Computed values

## Ta2Nb4As3P3 [C2], germanium incorporated on the phosphorus sublattice (next to 3 Nb and 3 Ta), 1 in 9
DFT-PBEsol results
substitution energy: 1.7 eV

## TaNbV2Ni12 [Fmm2]
MACE-MPA-0 (machine-learned potential) results
E_form: -0.3 eV atom⁻¹

## Ca2Mg3Ga [R-3m]
OFR2 results
E_form: -0.2 eV atom⁻¹

## CaMg4Ag2 [P42/mnm], neutral magnesium monovacancy, 28-atom cell, from the pure elements
AM05 results
remark: doubtful: it includes the strain energy of another functional's geometry
E_form: 1.4 eV

## LaNi2SnP, (100) slab, about 11 Å thick (on the ordered crystal's own axes), with Y for the outermost La
WC results
vacuum work function: 3.9 eV

## In2Ga4As5Sb [C2], germanium incorporated on the arsenic sublattice (site 1 of 3), 1 in 10
DFT-HSE06 results
calculated widest band gap in the vicinity of the Fermi level: 0.442 eV
calculated electronic gap between occupied and empty levels: 0.000 eV

## MgMnBi2S4Br2 [C2/m]
DFT-r2SCAN results
remark: not the ground state
volume: 24 Å^3/atom

## Hf2Co12Si7 [P-6], Fe substituting for Co (4-fold site), 1 in 24
DFT-r2SCAN results
substitution energy: 0.0 eV

## CrB2(11-20) [R-3m], 4.3 Å film
DFT-PBEsol results
avg. NN distance r_NN: 1.814 Å
separation of the film's two opposite outermost atomic planes: 3.045 Å
shortest interatomic contact: 1.638 Å

## MgIrNiGa [F-43m]
DFT-PBEsol results
average DOS within approximately ±0.4 eV of the Fermi level: 0.397 states/eV per atom

## Sr2MgAg [P4/mmm]
DFT-HSE06 results
calculated E_g: 0.0 eV

## BaMg2P2 [I4/mmm], Si substituting for P, 1 in 18
DFT-HSE06 results
remark: doubtful: it includes the strain energy of another functional's geometry
substitution energy: 2.7 eV

## α-HgS, chromium incorporated on the mercury sublattice, 1 in 12
DFT-HSE06 results
calculated widest band gap in the vicinity of the Fermi level: 1.589 eV
calculated electronic gap between occupied and empty levels: 1.589 eV
net spin magnetization integrated over the cell: 4 μB
maximum site-projected spin moment: 3.663 μB
experimental value: undoped HgS (P3221): band gap 2.0 eV

## AgCu5 [P4/mmm], (110) surface, 5.6 Å film
HISS results
remark: doubtful: it includes the strain energy of another functional's geometry
surface energy γ: 1.3 J/m^2

## YSc5S6 [C2/m], neutral scandium monovacancy (site 1 of 3), 36-atom cell, from the pure elements
DFT-PBEsol results
E_form: 1.3 eV

## Pd4Ga3Ge [R3], neutral interstitial boron, 32-atom cell, from the pure elements
DFT-r2SCAN results
E_form: 2.9 eV